PBEsol predicts that K2RbSc3Se6 (Cm) has a volume of 25.9 Å³ per atom. optB88-vdW gives rutile SnO<sub>2</sub> (P4<sub>2</sub>/mnm, #136) a volume of 12.5 Å³ per atom. Experiment gives it a volume of 11.92 Å³/atom (diffraction).